DFT results

- Mg2Cd2ZnSe5 [R3m]: PBEsol (remark: doubtful: the gap is so narrow that the bands may be inverted) harmonic mean of the directional hole effective masses 0.590 m₀
- As₄Ca₃Cu₂Mg₂ [No. 164]: r2SCAN strong-absorption onset (α = 10 μm⁻¹) 2.156 eV, power reflection coefficient at 589 nm 37.21 %, n(589 nm) 4.088, Im(ñ) at 589 nm 0.394, n(193 nm) 1.611, Im(ñ) at 193 nm 2.193
- A7 Sb: PET-OMat-S+D3(BJ) (machine-learned potential) V/N 30 Å^3/atom; vs lab value: volume 29.99 Å³/atom (78 K, diffraction)
- WS2 [P-6m2], +0.75% biaxial strain in the (0001) plane: HSE06+D3 calculated energy gap 1.7 eV; vs lab value: WS2 (P-6m2): optical gap 2.02 eV (film, 1 layer, photoluminescence band centre)
- HfRuSi [P-62m]: HSE06 calculated energy gap 0.0 eV
- Ag₄Al₃ [No. 107]: AM05 (remark: doubtful) DOS within ~0.2 eV of E_F 0.390 states/eV per atom
- HgMg₅S₄Se₂ [No. 156], under biaxial strain of -1.5% in the (11-20) plane: LAK strong-absorption onset (α = 10 μm⁻¹) 3.901 eV, power reflection coefficient at 589 nm 16.37 %, n(589 nm) 2.329, Im(ñ) at 589 nm 0.241, n(193 nm) 2.961, Im(ñ) at 193 nm 1.202
- MgNi₉Y₂ [No. 160]: r2SCAN (remark: doubtful) V/N 14 Å^3/atom
- HgZnSi2O6 [P3m1]: PBEsol power reflection coefficient at 589 nm 17.20 %, n(589 nm) 2.381, Im(ñ) at 589 nm 0.269, n(193 nm) 1.889, Im(ñ) at 193 nm 0.800
- KClF6 [R-3m]: LDA V/N 14 Å^3/atom
- C₁₀H₈As₃O₆Nb [No. 5]: rev-vdW-DF2 (remark: doubtful) harmonic mean of the directional hole effective masses 5.111 m₀
- AuCuIn₂O₂Se₂ [No. 115], using the AuCuBi₂O₂Se₂ cell parameters: PBEsol DOS within ~0.2 eV of E_F 0.339 states/eV per atom
- Co₂Ni₂Pt₃ [No. 107], uniaxial strain ∥ [110]: -1.2%: EAM (force field) strain energy 0.613 meV atom⁻¹, uniaxial stress (+ tensile, − compressive) -1.301 GPa
- As₂Ca₄ClI [No. 166]: PET-OMat-S+D3(BJ) (machine-learned potential) bulk modulus B 35 GPa
- Mg2SnSe4 [Fd-3m]: TPSS (remark: doubtful: it includes the strain energy of another functional's geometry) heat of formation -0.9 eV per atom
- Ti3Si4Ge2 [C2]: r2SCAN average nearest-neighbor distance at the 10-coordinate Ti site 2.703 Å